Simulation summary

1. ordered LiTa₀.₅Nb₀.₅O₃ (space group R3, no. 146), under biaxial strain of +2.4% in the (0001) plane: AM05 average volume per atom 11.0 Å³/atom
2. Ag₂HgBi (space group F4̄3m, no. 216): DFT-PBEsol lowest ω_opt(Γ) (< 0 if imaginary) 50.51 1/cm
3. Cs₄HFBr₂ (space group Cmmm, no. 65): DFT-PBE (remark: doubtful) hole eff. mass (directional harmonic avg.) 6.511 m_e
4. MnFe₄Co₃ (space group Pm, no. 6), [001] axis strained uniaxially by -1%: MEAM (force field) strain energy Es 0.096 meV per atom, uniaxial stress σ (positive in tension) -0.814 GPa
5. SrPbRu₂O₆ (space group I4̄2m, no. 121), +2.4% biaxial strain in (100), no Poisson relaxation: DFT-PBE net magnetization 0.38 μB/atom
6. YIn₂N₃ (space group P3̄m1, no. 164): revPBE CBM effective mass 0.10 m_e
7. TaMoCo₄Ni₂ (space group Amm2, no. 38), +1.6% biaxial strain in (010), no Poisson relaxation: DFT (LDA) net magnetization 0.08 μB/atom
8. ordered Si₀.₅Ge₀.₅ (space group Ama2, no. 40), [100] axis strained uniaxially by -0.8%: Tersoff (force field) lowest ω_opt(Γ) (< 0 if imaginary) 126.0 1/cm
9. sulphur dioxide (SO₂) (space group P4₁2₁2, no. 92): SevenNet-l3i5 (machine-learned potential) highest zone-center phonon frequency of the computed cell 1248 1/cm
10. Pb₂HfSnO₆ (space group I4mm, no. 107): mBJ hole eff. mass (directional harmonic avg.) 0.793 m_e
11. hafnium disilicide (HfSi₂) (space group Fm3̄m, no. 225): DFT-PBEsol average volume per atom 19.8 Å³/atom [expt.: HfSi2 (Cmcm): volume 16.23 Å³/atom (diffraction)]
12. Ge3C5 (space group P-43m): PW91 computed minimum direct energy gap 1.801 eV
13. In2AlAs3 (space group I-4m2): DFT (LDA) (remark: doubtful: it includes the strain energy of another functional's geometry) formation enthalpy -0.28 eV atom⁻¹
14. niobium (Nb) (space group Fm3̄m, no. 225): GFN1-xTB (tight binding) relative energy vs. the P6/mmm polymorph 28.55 meV per atom
15. Co₂NiSi₆ (space group I4/mmm, no. 139), [100] axis strained uniaxially by +1%: DFT-PBE lowest ω_opt(Γ) (< 0 if imaginary) 139.1 1/cm
16. Ca3Zn4As4 (space group Immm), at 5 GPa: DFT-PBEsol maximum first-shell As–neighbour separation r_max 2.946 Å, volume strain εV -6.568 %
17. CoNi₂Si₆ (space group Immm, no. 71), under biaxial strain of -1% in the (001) plane: DFT-PBEsol density of states N(E) averaged over approximately EF ± 0.2 eV 0.134 states/eV per atom
18. HfV3O8 (space group Cmmm): PET-OMat-S (machine-learned potential) (remark: without LO-TO splitting) highest optical phonon frequency at Γ 778 1/cm
19. ZrCuPb₂ (space group P4/nmm, no. 129), under biaxial strain of +1.2% in the (001) plane: DFT-PBEsol density of states N(E) averaged over approximately EF ± 0.2 eV 0.519 states/eV per atom, strain energy Es 2.797 meV per atom, mean in-plane stress σ∥ (positive = tensile) 1.615 GPa
20. actinium dihydride (AcH₂) (space group Fm3̄m, no. 225), [111] axis strained uniaxially by -0.75%: DFT-r2SCAN average volume per atom 17.2 Å³/atom
21. tetragonal BTO: PW91 average volume per atom 13.2 Å³/atom [expt.: volume 12.85 Å³/atom (diffraction)]
22. gadolinium oxybromide (GdOBr) (space group P4/nmm, no. 129), -3% biaxial strain in (001), no Poisson relaxation: DFT (LDA) maximum local spin moment 6.870 Bohr magnetons
23. zirconium carbide (ZrC) (space group Fm3̄m, no. 225), fixed NbC cell: WC computed band gap 0.00 eV
24. ordered Ga₀.₅Al₀.₅As (space group Pmn2₁, no. 31): RPBE (remark: doubtful: it includes the strain energy of another functional's geometry) relative energy vs. Cm ordering -0.308 meV per atom